Calculated properties

- Ga3InSe4 (R3m, No. 160): r2SCAN+rVV10 volume 25.7 Å³/atom
- RuSi2Tc (Fm-3m, No. 225): r2SCAN meta-GGA formation energy -0.55 eV/atom
- AcGa2 (P6/mmm, No. 191): r2SCAN+rVV10 density 7.89 g/cm³, cohesive energy 4.07 eV/atom, states at Fermi level 0.447 per eV per atom
- Li5P3Ti (Imm2, No. 44): r2SCAN+rVV10 with independent particles and HSE06's gap, where absorption reaches 1 per μm (remark: by direct transitions alone, 0.48 eV above the indirect gap) photon energy at which absorption reaches 1 per μm 2.35 eV
- BeLiPSi2 (P3m1, No. 156), temperature: 300, carriers: holes, doping: 19: r2SCAN's bands with HSE06's correction to the gap (without spin-orbit coupling) calculated band gap of the bands used 1.31 eV
- Cl4CuLi3 (Pm-3m, No. 221): r2SCAN+rVV10 magnetic moment 0.00 μB/atom
- BaI3Tl (Pnma, No. 62): r2SCAN+rVV10 formation energy -1.53 eV/atom
- CMo2ReSi (Cmcm, No. 63): r2SCAN meta-GGA volume 12.9 Å³/atom
- NaMgNbO4 (P3): r2SCAN meta-GGA (remark: with a line 96% as strong at 223 cm⁻¹) strongest Raman line between 120 and 400 cm⁻¹ 204 cm⁻¹
- AlGa3Sb4 (I-42m, No. 121): r2SCAN+rVV10 formation energy -0.21 eV/atom
- Br2Cl2Na2V (Cmmm, No. 65): r2SCAN+U+rVV10 density-of-states mass of the electrons 9.42 mₑ, electrons' least distance to the next band, among the states near their edge 0.13 eV, electron mass in the lightest direction 1.36 mₑ, electron mass in the heaviest direction 47.59 mₑ, electrons' distance to the next band at their edge 0.35 eV, density-of-states mass of the holes 24.63 mₑ
- PTi (P6_3/mmc, No. 194): isotropic Eliashberg theory in PBEsol superconducting temperature by isotropic Eliashberg theory 0.2 K
- S3V (Ama2, No. 40): r2SCAN meta-GGA (remark: the magnetic order is undecided) magnetic moment 0.00 μB/atom
- Ga3Te4Cl (Cm): r2SCAN+rVV10 magnetic moment 0.00 μB/atom
- Cu3LiZn2 (P-3m1, No. 164): r2SCAN meta-GGA volume 12.2 Å³/atom
- ReBe4Si (F-43m): linear response in PBEsol electron-phonon coupling λ 0.66
- Au2BaK (Fm-3m, No. 225), wavelength: 633, thickness: 10: GGA-PBEsol least plasma energy over polarisations 3.98 eV, ratio of the second-greatest to the greatest of the three principal plasma energies 1, width of the clear window above the lowest plasmon 0.00 eV, reflectance at 633 nm 11 %, plasmonic quality −ε1/ε2 at 633 nm 0.00, lightness L* 53
- Heusler Cu2InLu (Fm-3m, No. 225), compare: mixture: LDA against the same mixture energy in LDA above the mixture of its competing phases 32 meV per atom
- GeH2·NH3·H2O (P2_1/c, No. 14): HSE06 hybrid DFT calculated band gap 3.80 eV
- SrPoO3 (Pnma): r2SCAN+rVV10 formation energy -2.02 eV/atom
- H2Si2O3 (Fdd2): r2SCAN meta-GGA volume 14.5 Å³/atom [experiment: H2Si2O3 (R-3): volume = 13.20 Å³/atom (diffraction)]
- Ca2GaPt2 (C2/c, No. 15): r2SCAN, for the best-conducting or the mean polarisation energy of the lowest plasmon for the best-conducting or the mean polarisation 11.39 eV
- CrHoO4 (I4_1/a, No. 88): a learned potential, quasi-harmonic to first order, on a structure that the potential relaxed and DFT didn't thermal expansion along c at 300 K by a learned potential 10.0 10⁻⁶/K
- MgNiPdSn (F-43m, No. 216): r2SCAN meta-GGA calculated band gap 0.00 eV
- Cs2I4KRb (Pmm2, No. 25): r2SCAN+rVV10 largest Brillouin figure n⁷p²/ρv 237.3 10⁻⁹ m² s/kg, change of the mean refractive index with pressure 37.95 10⁻³ per GPa, largest stress-optic coefficient 11.1 per TPa, largest acousto-optic figure of merit for longitudinal sound 26.98 10⁻¹⁵ s³/kg
- SrB2O4 (C2), temperature: 300: Boltzmann equation in PET-MAD, on a structure that the potential relaxed and DFT didn't mean lattice thermal conductivity at 300 K by the Boltzmann equation in a learned potential 5.00 W/(m K), mean lattice thermal conductivity with one isotope of each element at 300 K by the Boltzmann equation in a learned potential 5.12 W/(m K), mean width of the phonons, as a share of their frequency, at 300 K by the Boltzmann equation in a learned potential 5.6 %, share of the lattice thermal conductivity that is tunnelling between modes at 300 K by the Boltzmann equation in a learned potential 5 %, share of the heat-carrying phonons' scattering that is by four-phonon collisions at 300 K by the Boltzmann equation in a learned potential 21 %, free path beyond which half of the heat is carried at 300 K by the Boltzmann equation in a learned potential 7.0 nm
- Na2Ba3Po2F4 (I4/mmm): r2SCAN+rVV10 magnetic moment 0.00 μB/atom
- Bi2Li3Pt2 (I-42d, No. 122): r2SCAN meta-GGA formation energy -0.56 eV/atom
- MgO2 (Pnnm, No. 58), temperature: 600, doping: 21: a constant relaxation time in r2SCAN with spin-orbit coupling Seebeck coefficient with 10²¹ electrons per cm³ at 600 K from the bands alone -108 μV/K, Seebeck coefficient with 10²¹ holes per cm³ at 600 K from the bands alone 283 μV/K
- Al2CsLiSb2 (P3m1, No. 156): r2SCAN meta-GGA volume 30.1 Å³/atom
- LiNbO6W (R3, No. 146): HSE06 hybrid DFT calculated least direct gap 4.46 eV, density 5.95 g/cm³, energy above competing phases 32 meV/atom
- I6K2Pt (I4/m, No. 87): r2SCAN+rVV10 volume 37.0 Å³/atom [experiment: I6K2Pt (P4/mnc): volume = 37.90 Å³/atom (diffraction)]